Simulation summary

## WS2 (P63/mmc), As substituting for S, 25% As
DFT (LDA) results
remark: doubtful
theoretical widest gap in the density of states around E_F: 0.324 eV
experimental value: undoped WS2 (P63/mmc): band gap = 1.4 eV (bulk, indirect)

## triclinic ordered Zn8GaSe1.5S3Te4.5 (P1, #1), middle impurity pair
AM05 results
theoretical widest gap in the density of states around E_F: 0.396 eV
theoretical highest occupied to lowest unoccupied eigenvalue gap: 0.396 eV

## B3P2As (I-4m2), neutral B vacancy (next to 2 As and 2 P), 30-atom cell
DFT (LDA) results
theoretical widest gap in the density of states around E_F: 0.514 eV
theoretical highest occupied to lowest unoccupied eigenvalue gap: 0.000 eV

## HfZrTi2O8 (P2), neutral Zr-on-Ti antisite (site 2 of 2), 24-atom cell
DFT-HSE06 results
theoretical widest gap in the density of states around E_F: 4.602 eV
theoretical highest occupied to lowest unoccupied eigenvalue gap: 4.602 eV

## orthorhombic ordered Cd0.5Zn0.5S0.5Se0.5 (Pmm2, #25), substitutional Al impurity at the Cd site (AlCd), on 1 of 8 sublattice sites
DFT-PBEsol results
theoretical widest gap in the density of states around E_F: 0.941 eV
theoretical highest occupied to lowest unoccupied eigenvalue gap: 0.000 eV
experimental value: Cd0.5Zn0.5S0.5Se0.5 (wurtzite, P63mc): band gap = 2.45 eV (film, 300 K, optical transmission)

## alpha-quartz GeO2, substitutional N impurity at the O site (NO), 16.7% N-doped
DFT-PBEsol results
theoretical widest gap in the density of states around E_F: 1.527 eV
theoretical highest occupied to lowest unoccupied eigenvalue gap: 0.713 eV
experimental value: undoped GeO2 (hexagonal, quartz type, P3121): band gap = 6.6 eV

## tetragonal ordered YSc0.5In0.5N2 (I-4m2, #119), substitutional C impurity at the N site (CN) (next to 1 In, 2 Sc and 3 Y), on 1 of 16 sublattice sites
DFT-r2SCAN results
theoretical widest gap in the density of states around E_F: 0.768 eV
theoretical highest occupied to lowest unoccupied eigenvalue gap: 0.000 eV

## tetragonal ordered In0.5Al0.5N (I-42d, #122), substitutional Pb impurity at the In site (PbIn), on 1 of 8 sublattice sites
DFT-PBE results
remark: doubtful
theoretical widest gap in the density of states around E_F: 0.838 eV
experimental value: In0.5Al0.5N (alloy, wurtzite, P63mc): optical gap = 2.56 eV (film, sputtered on sapphire, degenerate n-type 10^20-10^21 cm-3, Burstein-Moss shifted)